GaAlPN in #6 by MACE-MPA-0 (machine-learned potential) (remark: without LO-TO splitting) → top optical phonon 556 cm⁻¹
β-Si3N4 in P63/m, -0.5% biaxial strain in the (0001) plane by DFT-PBEsol → hole mass (harmonic mean over directions) 0.997 m_e, energy relative to the unstrained cell 0.957 meV/atom, mean in-plane stress, positive in tension -2.794 GPa
AlScO3 in #155 by DFT-PBE → computed band gap 4.39 eV
TiTaAl2 in Pmmm by SevenNet-l3i5 (machine-learned potential) → shear modulus (Hill average) 30.91 GPa, Young's modulus (Hill average) 86.18 GPa, Poisson's ratio (Hill average) 0.394, longitudinal speed of sound in a polycrystal 4.985 km/s, transverse speed of sound in a polycrystal 2.086 km/s, elastic Debye temperature 275.8 K
KNbO3 in Pm-3m by DFT (LDA) → computed band gap 1.42 eV
HfSn2O6 in P-3m1 by DFT-PBEsol → mean electron mass 0.26 electron masses
MoTiCN in Pm by DFT (r2SCAN) → volume 10.1 Å³ per atom
BiSbTe3 in #160, [11-20] axis strained uniaxially by +1.5% by PBE+D3(BJ) → mean transverse strain -0.489 %
cubic perovskite ZrBaO3, under 3 GPa pressure by rigid-ion Morse (force field) → volume 14.5 Å³ per atom [experiment: ZrBaO3 (Pm-3m) at ambient pressure: volume = 14.73 Å³/atom (diffraction)]
Al4Ga4N7As in #6 by PET-OMat-S (machine-learned potential) → energy of formation -0.71 eV per atom
BiAlO4 in #113 by DFT-PBEsol → volume 11.4 Å³ per atom
ReSeTe in #187, using the WSeTe cell parameters by DFT-PBE → density of states within about 0.2 eV of the Fermi level 0.874 states/eV per atom, spin polarisation near the Fermi level 10.39 %, largest spin moment on one atom 0.444 μB
PtSSe in #8, Cm ordering by DFT (LDA) (remark: doubtful: it includes the strain energy of another functional's geometry) → energy relative to the P3m1 order 1.878 meV/atom
SrPd2AsBi in #107 by DFT (r2SCAN) → volume 23.0 Å³ per atom
FeCa2O3Cl, 2D form, isotropic in-plane strain of -2% by DFT-PBE → density of states within about 0.2 eV of the Fermi level 0.433 states/eV per atom, spin polarisation near the Fermi level -74.10 %, largest spin moment on one atom 3.356 μB, mean in-plane stress, positive in tension -5.945 N/m
InAlN2 in P3m1, -1% biaxial strain in the (0001) plane by PBE+D3 → energy relative to the unstrained cell 2.789 meV/atom, mean in-plane stress, positive in tension -3.231 GPa
InAl2PAs2 in Imm2 by HSE06@PBE → computed smallest direct gap 2.022 eV
PdPtZn2 in P4/mmm by DFT (r2SCAN) → density of states within about 0.2 eV of the Fermi level 0.299 states/eV per atom, mean Fermi velocity 8.391 10⁵ m/s
MgSiAs2O8 in #38, [010] axis strained uniaxially by -1% by DFT (r2SCAN) → energy relative to the unstrained cell 1.204 meV/atom, uniaxial stress, positive in tension -3.107 GPa
AlGaPSb in #160, +3% equibiaxial strain in (10-10) by PET-OMat-S (machine-learned potential) → volume 26.2 Å³ per atom
HfGeO4 in #115 by BLYP → energy of formation -2.36 eV per atom
InS in Fm-3m by DFT (LDA) → density of states within about 0.2 eV of the Fermi level 0.512 states/eV per atom, mean Fermi velocity 7.569 10⁵ m/s
ordered Ge0.75Si0.25 in #156, -0.75% equibiaxial strain in (0001) by DFT (LDA) → volume 20.9 Å³ per atom
Ca2H2ClBr in P4mm by optB88-vdW → bulk modulus 39 GPa
KCsTe in #216 by DFT-PBEsol → density 3.235 g/cm³, mean distance to the nearest neighbour 3.683 Å, lattice constant a 8.505 Å, mean distance from the Te site to its 8 nearest neighbours 3.683 Å
Fe3Zr2Ge in #194 by CHGNet 0.3.0 (machine-learned potential) → volume 14.9 Å³ per atom
ordered Mg0.5Zn0.5O in #26, using the CdZnO2 cell parameters by SevenNet-l3i5 (machine-learned potential) → bulk modulus 54 GPa
NaCl-type LaSe, under 1.5 GPa pressure by rev-vdW-DF2 (remark: without LO-TO splitting) → top optical phonon 189 cm⁻¹
ordered In0.5Ga0.5N in #156, [1-100] axis strained uniaxially by -4.5% by vdW-DF-cx (remark: doubtful: the gap is so narrow that the bands may be crossed or inverted) → computed smallest direct gap 0.094 eV [experiment: In0.5Ga0.5N (alloy, wurtzite, P63mc): band gap = 1.75 eV (film, 295 K, optical absorption)]
SnAl2CdO6 in #187 by MACE-MPA-0 (machine-learned potential) → lowest optical phonon at the zone centre (negative if imaginary) -272.0 cm⁻¹
AlInCu2O4 in #12 by DFT-PBE → lattice constant a 11.65 Å, lattice constant b 3.097 Å, lattice constant c 5.490 Å, density 5.639 g/cm³, mean distance to the nearest neighbour 1.912 Å, β of the conventional cell 98.23 °
14H-SiC by DFT-PBEsol → lattice constant a 3.085 Å, lattice constant c 35.31 Å, density 3.204 g/cm³, mean distance to the nearest neighbour 1.889 Å, shortest distance from Si to another atom 1.888 Å [experiment: a = 3.08, c = 35.277 Å (diffraction); SiC (6H, P63mc): density = 3.21 g/cm³ (calculated from cell, X-ray)]